Computed values

compound	symmetry	case	theory	remark	result	observed
orthorhombic Co4Nb3Ru5	Pmmm	-	MACE-MPA-0 (machine-learned potential)	-	minimum optical phonon frequency ω_min at the Γ point (imaginary modes negative) 88.03 cm⁻¹	-
TiTaNiGa5	P4/mmm	on the lattice of TiTaNiAl5	HSE	doubtful	c44 80.99 GPa; Poisson's ratio from the Hill-averaged bulk and shear moduli 0.260; speed of sound (longitudinal, polycrystalline) 5.099 km/s; transverse acoustic velocity vT in polycrystalline form 2.903 km/s; Debye temperature derived from elastic moduli 387.3 K	-
orthorhombic CoMo3Rh4	Cmm2	-	r²SCAN	-	cell volume per atom 14 Å^3/atom	-
monoclinic C8H4N2Se2	P2_1/c	at 0.5 GPa	HSE06+D3	-	computed minimum direct energy gap 3.679 eV	-
Sr2BiNbO6	C2/m	-	HSE	-	E_form -2.5 eV atom⁻¹	-
trigonal HgPbSeTe	P3m1	-	PET-MAD-S 1.6 (machine-learned potential)	without LO-TO splitting	highest phonon wavenumber at q = 0 (without LO–TO splitting) 164 cm⁻¹	-
tetragonal C2OsU2	I4/mmm	+2.4% biaxial strain in the (001) plane	GGA-PBEsol	-	lattice constant a 3.494 Å; c-axis lattice parameter 12.20 Å; calculated density 15.39 g/cc; avg. NN distance rNN 2.151 Å; shortest C–neighbor distance in the first coordination shell 2.093 Å; maximum first-shell bond length around carbon 2.492 Å	unstrained C2OsU2 (filled MoSi2 type, I4/mmm): a = 3.46, c = 12.58 Å
monoclinic Cl6MgZn2	C2/m	-	rVV10	doubtful	directional harmonic mean hole mass ⟨1/mh*⟩⁻¹ 1.505 m₀	-
TiFe4In	F-43m	-	DFT-LDA	doubtful	c44 102.0 GPa; highest spin moment of any atom 1.544 μ_B; MAE (positive for easy axis) 0.000 meV atom⁻¹; E_MCA/V (easy axis positive) 0.000 MJ/m³; element-resolved orbital moment for the most magnetic element 0.042 μ_B; Poisson's ratio from the Hill-averaged bulk and shear moduli 0.303	-
trigonal CO2Sn6	P-31m	-	GGA-PBEsol	-	minimum optical phonon frequency ω_min at the Γ point (imaginary modes negative) -245.9 cm⁻¹	-
orthorhombic Br4HgLi2	Aem2	-	PBEsol+D3(BJ)	doubtful: it includes the strain energy of another functional's geometry	relative energy E_rel (reference: I-42m ordering) 20.21 meV atom⁻¹	-
Sc8TiP6	R-3	at 1.5 GPa	GGA-PBEsol	-	bulk modulus 79 GPa	-
tetragonal MgMoZr2	P4/mmm	-	r²SCAN	-	cell volume per atom 21 Å^3/atom	-
Al2W2O7	C2/m	-	r²SCAN	-	E_form -2.1 eV atom⁻¹	-
monoclinic CrFeO6Sr4	C2/m	-0.8% uniaxial strain along [001]	GGA-PBEsol	-	highest spin moment of any atom 2.326 μ_B	-
monoclinic CaO5Pb2	C2/c	-	vdW-DF-cx	doubtful: it includes the strain energy of another functional's geometry	E_form -1.5 eV atom⁻¹	-
monoclinic CaCoS6Sr2	P2_1/c	-	PET-OMat-S (machine-learned potential)	-	minimum optical phonon frequency ω_min at the Γ point (imaginary modes negative) 44.87 cm⁻¹	-
tetragonal SeSn	I4/m	-1.6% biaxial strain in the (001) plane	HSE	-	cell volume per atom 34 Å^3/atom	unstrained SeSn (Fm-3m): volume = 27.27 Å³/atom (diffraction)
tetragonal AgZn5	P4/mmm	-	HSE	-	computed energy gap 0.0 eV	-
orthorhombic N4Ti3V	Cmmm	-0.75% biaxial strain in the (001) plane	DFT-LDA	-	computed energy gap 0.0 eV	-
triclinic C10H10O4Se2	P-1	-	r2SCAN+rVV10	-	directional harmonic mean hole mass ⟨1/mh*⟩⁻¹ 1.464 m₀	-
tetragonal Ba2Ca2Sb2Se	I4/mmm	-	GGA-PBEsol	-	E_form -1.3 eV atom⁻¹	-
Mg3Zn3Se5Te	P3m1	-	MN15-L	-	directional harmonic mean hole mass ⟨1/mh*⟩⁻¹ 0.346 m₀	-
monoclinic In2MnS2Se2	C2	spins up-up-down	HSE03	-	highest spin moment of any atom 4.417 μ_B; ΔE vs. the calculation with initially parallel spins -2.763 meV per Mn atom	-